With optPBE-vdW, we obtain for Rb₂SeCl₄Br₂ (I4/mmm) a me* of 0.56 mₑ.

Calculations on TaWV₂GeSi (Pm) with r2SCAN meta-GGA yield a mean bond length between the W site and its 5 nearest neighbours of 2.585 Å.

With PET-OMAD-S (machine-learned potential), we obtain for Li₂TlGaSe₄ (Fmm2) a volume per atom of 24.6 A^3/atom.

Calculations on C₄Se₆ (P2₁/c) with r²SCAN+D3(BJ) (remark: doubtful: it relaxed to a cell whose proportions differ from the given one's by over 8%) yield a calculated VBM–CBM gap of 1.35 eV.

With r2SCAN meta-GGA, we obtain for NaLiSc₂S₄ (P3m1) (at 4 GPa) a volume per atom of 18.1 A^3/atom.

Calculations on Mo₃VSe₃Te₅ (P3m1) (at 1.5 GPa) with r²SCAN+rVV10 yield a net magnetic moment μ of 0.08 Bohr magnetons per atom.

Calculations on SrCaGe₄O₁₀ (P1) with HSE06 hybrid DFT yield a volume per atom of 11.7 A^3/atom.

With TASK, we obtain for NaLiZnS₂ (P3m1) (+1.5% biaxial strain parallel to (0001)) a harmonic average of the effective mass of holes over crystal directions of 0.996 mₑ.

Calculations on Sr₂Bi₂O₂S₃ (C2/m) with EV93 yield a me* of 0.48 mₑ.

With HSE06 hybrid DFT, we obtain for Sr₄MgSe₅ (I4/mmm) a calculated VBM–CBM gap of 2.88 eV.

Calculations on β-tin(II) sulfide (Cmcm) (+3% equibiaxial strain in (001), other strain components zero) with HSE12s yield a calculated smallest valence-to-conduction band gap at the same k-point of 1.298 eV. When unstrained SnS (orthorhombic alpha, Pnma) is measured, the smallest direct gap is 1.5 eV.

With r2SCAN meta-GGA, we obtain for CdZn7O8 (P3m1) (+2% biaxial strain in the (11-20) plane) an E_strained − E_unstrained of 5.716 meV per atom and a mean biaxial stress (tension positive) of 3.883 GPa.

Calculations on Zr₂Mn₆B (Fm3̄m) (FM configuration) with WC yield a net magnetic moment μ of 1.23 Bohr magnetons per atom.

Calculations on Sr2MgH6 (P-3m1) with DFT (PBEsol) yield a volume per atom of 11.7 A^3/atom.

Calculations on SrCuGa (P6₃/mmc) with DFT (PBEsol) yield a density ρ of 5.346 g/cm^3, an average nearest-neighbor distance ⟨dNN⟩ of 2.756 Å, a unit cell dimension a of 4.324 Å, a lattice parameter c of 8.475 Å and a mean bond length between the Ga site and its 3 nearest neighbours of 2.496 Å.

With HSE06 hybrid DFT, we obtain for ScSb (P63/mmc) (started as NiAs type) a calculated VBM–CBM gap of 0.00 eV.